Calculated properties

PbZnSSe in P4/mmm; PET-OMat-S (machine-learned potential); V/N 24 Å³ per atom
Al4TeSe2S, sheet; r2SCAN meta-GGA (remark: without LO-TO splitting); highest Γ-point phonon frequency 460 cm-1
CeMo$_{2}$CSi$_{2}$ in P4/mmm, (110)-plane biaxial strain: +0.5%; DFT (PBEsol); E$_{strain}$ 0.617 meV atom⁻¹; average of the two in-plane principal stresses (tension taken as positive) 1.474 GPa
Pb2HfNbO6 in P4/mmm, -2% uniaxial strain along [100]; DFT-LDA; DOS within ~0.2 eV of E$_{F}$ 0.343 states/eV per atom; E$_{strain}$ 5.997 meV atom⁻¹; axial stress under uniaxial loading (tensile positive) -7.357 GPa
AuInSn$_{3}$ in Cc; DFT (PBE); formation energy from the elements -0.1 eV/atom
InFeNAs in P3m1; DFT-LDA; V/N 15 Å³ per atom
ordered CuIn$_{0.5}$Al$_{0.5}$O$_{2}$ in P$\bar{3}$m1; WC; bulk modulus B 147 GPa
YSc$_{2}$N$_{3}$ in C2/m, (100)-plane biaxial strain: +1%; r2SCAN meta-GGA; maximum first-shell N–neighbour separation r$_{max}$ 2.415 Å; strain component in the direction normal to (100) -0.449 %
GdScO3 in P3m1; DFT (PBEsol) (remark: doubtful); electron effective mass m* 2.26 m_0
AuAgAl in R3m; PET-OMAD-S (machine-learned potential); bulk modulus B 109 GPa
ordered InGa$_{0.5}$Al$_{0.5}$O$_{3}$ in Cm, (100)-plane biaxial strain: -2.4%; HSE06@PBE; calculated electronic band gap 3.4 eV
RuCoSi$_{4}$ in R$\bar{3}$m; SevenNet-l3i5 (machine-learned potential); bulk modulus B 158 GPa
ordered Sn$_{0.4375}$Ge$_{0.125}$Si$_{0.4375}$ in P3m1; GFN1-xTB (tight binding); minimum optical phonon frequency ω$_{min}$ at the Γ point (imaginary modes negative) 17.44 cm-1
yttrium chromite in R3c; SevenNet-0 (machine-learned potential); minimum optical phonon frequency ω$_{min}$ at the Γ point (imaginary modes negative) 114.3 cm-1
cristobalite-type aluminum phosphate in I$\bar{4}$; DFT (PBE); elastic stiffness coefficient c$_{33}$ 62.60 GPa; elastic stiffness coefficient c$_{44}$ 17.66 GPa; longitudinal sound speed in the polycrystalline material 4.907 km/s; S-wave velocity of the polycrystalline material 3.292 km/s; elastic Debye temperature θ$_{D}$ 423.8 K; vs expt.: AlPO4 (α-quartz type, P3121): longitudinal speed of sound 5.29 km/s (298 K, Hill average from single-crystal constants, ultrasonic pulse), transverse speed of sound 3.55 km/s (298 K, Hill average from single-crystal constants, ultrasonic pulse), Debye temperature 492.5 K (298 K, from elastic constants, ultrasonic pulse)
cubic perovskite strontium titanate, at 12 GPa; DFT (PBEsol) (remark: without LO-TO splitting); highest Γ-point phonon frequency 604 cm-1; vs expt.: SrTiO3 (cubic perovskite, Pm-3m) at ambient pressure: highest zone-centre phonon 544 cm⁻¹ (single crystal, 300 K, infrared ellipsometry)